Q: What does evGW0@r2SCAN give for CuInHf2O6 in R3?
A: The calculated band-gap energy is 2.70 eV.

Task: estimate the HSE06 result for Pb$_4$SSe$_2$Te in P$\bar{4}$m2.
Answer: calculated band-gap energy 0.87 eV

Task: estimate the HSE06 result for Na$_6$Tl$_3$SbAs$_2$O$_{12}$ in I222.
Answer: calculated band-gap energy 3.86 eV

Q: What does GW (G₀W₀@PBE) give for cubic BaTiO3 in Pm-3m (-1.6% biaxial strain in the (001) plane)?
A: The calculated band-gap energy is 3.05 eV.
In experiments on unstrained BaTiO3 (Pm-3m), the band gap is 3.41 eV (thermal gap from high-temperature equilibrium conductivity (above 600 C), conductivity minimum vs PO2).

Task: estimate the HSE06 result for Ba2AlSnP in P2_1/m.
Answer: calculated band-gap energy 0.50 eV

Task: estimate the r2SCAN result for CoCuO4 in Cmmm.
Answer: calculated band-gap energy 0.00 eV

Task: estimate the HSE06 result for BeZnHg3Te5 in Pm (-3% (001) biaxial strain).
Answer: calculated band-gap energy 0.72 eV

Q: What does B3PW91 give for Ba$_6$SbP$_5$ in P31m?
A: The calculated band-gap energy is 1.64 eV.

Q: What does rev-vdW-DF2 give for C$_2$H$_7$ClN$_4$O$_4$Se in P$\bar{1}$?
A: The calculated band-gap energy is 2.79 eV.

Q: What does HSE06 give for MoHfS$_2$Te$_2$ in P$\bar{6}$m2?
A: The calculated band-gap energy is 0.00 eV.

Task: estimate the LDA result for the Ba-Mg-Al compound BaMgAl$_3$ in I$\bar{4}$m2.
Answer: calculated band-gap energy 0.00 eV

Task: estimate the HSE06 result for KAuF4 in P4/mmm.
Answer: calculated band-gap energy 0.00 eV

Task: estimate the M06-SX result for SiC in P-4m2.
Answer: calculated band-gap energy 0.00 eV
Experiment gives SiC (4H, P63mc) a band gap of 3.2 eV (scanning tunnelling spectroscopy).

Task: estimate the r2SCANh result for GaBi$_3$S$_3$Te$_3$ in Pm.
Answer: calculated band-gap energy 1.15 eV

Q: What does HSE06 give for BaSrPbF$_6$ (barium strontium lead fluoride) in Imm2 (+2% strain along [100], no Poisson relaxation)?
A: The calculated band-gap energy is 6.37 eV.

Task: estimate the LDA (VWN) result for Cl in I4/mmm.
Answer: calculated band-gap energy 0.00 eV

Q: What does GW (G₀W₀@r2SCAN) give for C2N2O3 in Pnma?
A: The calculated band-gap energy is 6.40 eV.

Q: What does SCAN0 give for ZnCa$_2$NSb in P2$_1$/m (+0.5% (100) biaxial strain)?
A: The calculated band-gap energy is 1.72 eV.

Task: estimate the HSE12 result for Hf$_8$Si (hafnium silicide) in I4/mmm.
Answer: calculated band-gap energy 0.00 eV

Q: What does DD-RSH-CAM give for SnGeO$_2$ in Pc (-0.5% (010) biaxial strain)?
A: The calculated band-gap energy is 2.76 eV.

Task: estimate the r2SCAN result for Al$_4$Co$_4$NbTaTi$_2$ in Cm (+1.5% (001) biaxial strain).
Answer: calculated band-gap energy 0.00 eV

Task: estimate the r2SCAN result for Sn2GePb5 in Amm2.
Answer: calculated band-gap energy 0.00 eV

Q: What does HSE06 give for the Mg-Zn-In-Ga compound Mg$_{12}$Zn$_2$In$_3$Ga in P$\bar{6}$ (+2% (10$\bar{1}$0) biaxial strain)?
A: The calculated band-gap energy is 0.00 eV.

Q: What does PBEsol give for CsK$_2$I$_3$ (cesium potassium iodide) in P$\bar{3}$m1?
A: The calculated band-gap energy is 3.82 eV.